Calculated properties

Task: estimate the PBEsol result for Al$_{3}$RhTa$_{2}$ [P6$_{3}$/mmc, hexagonal] (remark: without LO-TO splitting).
Answer: highest phonon wavenumber at q = 0 (without LO–TO splitting) 535 cm⁻¹

Q: What does HSE06 give for zinc-blende aluminum antimonide (-3.6% equibiaxial strain in (001), other strain components zero)?
A: The theoretical band gap is 1.52 eV.
Experiment gives unstrained AlSb (F-43m) a band gap of 1.63 eV (300 K).

Q: What does HSE06+D3(BJ) give for Hf2SiPTe2 [P-4m2, #115]?
A: The volume is 20.5 Å^3/atom.

Q: What does PBEsol give for CsLiCdTe2 [I-4m2] (remark: without LO-TO splitting)?
A: The highest phonon wavenumber at q = 0 (without LO–TO splitting) is 277 cm⁻¹.

Task: estimate the rev-vdW-DF2 result for CsRb3I8 [Cm] (remark: doubtful: it includes the strain energy of another functional's geometry).
Answer: formation energy from the elements -1.32 eV/atom

Q: What does BLYP give for InWTiC [P-6m2, hexagonal]?
A: The volume is 15.5 Å^3/atom.

Q: What does SevenNet-l3i5 (machine-learned potential) give for Ti4Ag [I4/mmm]?
A: The lowest zone-centre optic mode frequency (negative when imaginary) is 72.02 cm⁻¹.

Task: estimate the HSE06 result for Ga$_{2}$Na$_{5}$ [R-3m, rhombohedral].
Answer: compression modulus 15 GPa

Q: What does HSE06 give for WPd3 [I4/mmm] (remark: without LO-TO splitting)?
A: The highest phonon wavenumber at q = 0 (without LO–TO splitting) is 233 cm⁻¹.

Q: What does PBEsol give for AgPdCaSi$_{2}$ [I-4m2, tetragonal]?
A: The ρλ perpendicular to the c-axis is 13.72 10⁻¹⁶ Ω m², the c-axis resistivity–mean free path product is 9.457 10⁻¹⁶ Ω m², the ν$_{H}$ is 0.313, the polycrystalline longitudinal elastic wave velocity v$_{l}$ is 5.337 km s⁻¹, the polycrystalline shear wave velocity is 2.784 km s⁻¹ and the θ$_{D}$^el is 355.7 K.

Q: What does LDA give for Pd$_{5}$Co [P-62m, hexagonal] (biaxially strained by +0.75% in the (10-10) plane)?
A: The magnetic moment per atom is 0.64 μB per atom.

Task: estimate the LDA result for Cd3Sn3Se2Te4 [C2/m].
Answer: theoretical band gap 0.00 eV

Q: What does r2SCAN give for beryllium nitride [P6$_{3}$/mmc, hexagonal] (remark: without LO-TO splitting)?
A: The highest phonon wavenumber at q = 0 (without LO–TO splitting) is 1124 cm⁻¹.

Task: estimate the PBEsol result for ordered Ga$_{0.2}$Al$_{0.8}$P$_{0.4}$As$_{0.6}$ [I-4m2, tetragonal] (ε_[110] = -1.5%, uniaxial) (remark: without LO-TO splitting).
Answer: highest phonon wavenumber at q = 0 (without LO–TO splitting) 432 cm⁻¹

Task: estimate the HSE06 result for CaH4S2Br2 [C2/m].
Answer: formation energy from the elements -0.84 eV/atom

Task: estimate the r2SCAN result for ordered CaSe$_{0.8}$Te$_{0.2}$ [I4/m, tetragonal] (biaxially strained by -3% in the (001) plane).
Answer: static dielectric constant κ 11.3

Task: estimate the r2SCAN result for Sc$_{2}$YC$_{2}$ [P-3m1, trigonal].
Answer: density of states within about 0.4 eV of the Fermi energy 0.408 states/eV per atom, frequency of the highest optical mode at Γ in the computed cell 595.4 cm⁻¹ and excess enthalpy over a mechanical mixture of P-3m1 Y$_{3}$C$_{2}$ and P-3m1 Sc$_{3}$C$_{2}$ 37.65 meV atom⁻¹

Q: What does BEEF-vdW give for ordered Cd$_{0.75}$Zn$_{0.25}$S$_{0.75}$Te$_{0.25}$ [P3m1, trigonal]?
A: The formation energy from the elements is -0.60 eV/atom.

Q: What does MACE-MPA-0+D3(BJ) (machine-learned potential) give for ordered Mg$_{0.2}$Cd$_{0.4}$Zn$_{0.4}$Se [Imm2, orthorhombic]?
A: The compression modulus is 52 GPa.

Q: What does LDA give for germanium disulfide [Pna2$_{1}$, orthorhombic]?
A: The volume is 21.6 Å^3/atom.
In experiments on GeS2 (I-42d), the volume is 22.88 Å³/atom (diffraction).

Task: estimate the r2SCAN+D3(BJ)-ATM result for alpha-cristobalite germanium dioxide (ε_[100] = +2.25%, uniaxial).
Answer: strain-induced change in total energy 1.028 meV atom⁻¹ and σ (uniaxial, tension positive) 1.011 GPa

Task: estimate the HSE12s result for NiSr$_{2}$P [Amm2, orthorhombic].
Answer: theoretical band gap 0.00 eV

Q: What does LDA give for Pt$_{3}$Ru [Pmmm, orthorhombic]?
A: The density of states within about 0.2 eV of the Fermi energy is 1.262 states/eV per atom.

Task: estimate the r2SCAN+D3(BJ) result for ScSbSeTe2 [C2/m].
Answer: volume 30.0 Å^3/atom